ZrZn4Sb2As2 [No. 123]
functional: r²SCAN
volume: 22.5 A^3/atom

GaP [P63/mmc], at 3 GPa
functional: rev-vdW-DF2
remark: doubtful
c: 6.646 Å

TaSi2C3 [P3m1]
functional: GGA-PBEsol
volume: 11.5 A^3/atom

Ga4AlPAs4 [I-4m2]
functional: PBE+D3
directionally averaged hole effective mass (harmonic mean): 0.129 m_e

SnMn2CdO6 [No. 146]
functional: LDA
largest atomic spin magnetic moment: 3.741 Bohr magnetons

VWSeTe3 [No. 156], using the WMoSeTe3 cell parameters
functional: LDA
net spin moment: 0.11 μB/atom

TiCa2SiO6 [No. 123], uniaxially strained by -0.75% along [001]
functional: MACE-MPA-0 (machine-learned potential)
volume: 10.5 A^3/atom
observed: unstrained TiCa2SiO6 (Fm-3m): volume 10.17 Å³/atom (diffraction)

Nb4NaO5F [No. 123]
functional: r²SCAN
average DOS within approximately ±0.4 eV of the Fermi level: 0.202 states/eV per atom

NiPt5Co2Si8 [No. 8], uniaxially strained by +1% along [100]
functional: GGA-PBEsol
average DOS within approximately ±0.4 eV of the Fermi level: 0.258 states/eV per atom
E_strained − E_unstrained: 0.843 meV atom⁻¹
stress along the uniaxial loading direction (positive for tension): 2.065 GPa

ordered W0.5Mo0.5Se2 [No. 187]
functional: LDA
electron effective mass m*: 0.52 m_e

NaMgAs [P4/nmm]
functional: r²SCAN
elastic tensor component C33: 68.85 GPa
elastic tensor component C44: 16.84 GPa
Poisson's ratio (Voigt–Reuss–Hill average): 0.243
longitudinal sound speed in the polycrystalline material: 4.754 km/s
polycrystalline shear wave velocity: 2.771 km/s
Debye temperature derived from elastic moduli: 322.4 K

RePdTe4 [No. 164]
functional: r²SCAN
remark: doubtful: it includes the strain energy of another functional's geometry
heat of formation: 0.01 eV per atom

Nb2Ti5N7 [No. 12], ordered, space group C2/m, 33% unlike pairs
functional: PET-OMat-S (machine-learned potential)
energy per atom referenced to the C2/m-ordered phase with 48% unlike pairs: -1.520 meV atom⁻¹

Zr3N2 [No. 166]
functional: PET-MAD-S 1.6 (machine-learned potential)
volume: 15.0 A^3/atom

ordered Ge0.9Si0.1 [No. 119]
functional: PET-OMat-S (machine-learned potential)
elastic tensor component C44: 54.85 GPa
Poisson's ratio (Voigt–Reuss–Hill average): 0.197
calculated Vickers hardness (empirical relation): 6.675 GPa
longitudinal sound speed in the polycrystalline material: 4.934 km/s
polycrystalline shear wave velocity: 3.031 km/s
Debye temperature derived from elastic moduli: 347.6 K

TiNbCu2 [Pmm2]
functional: optB86b-vdW
average DOS within approximately ±0.2 eV of the Fermi level: 0.730 states/eV per atom
average Fermi velocity: 3.810 10⁵ m/s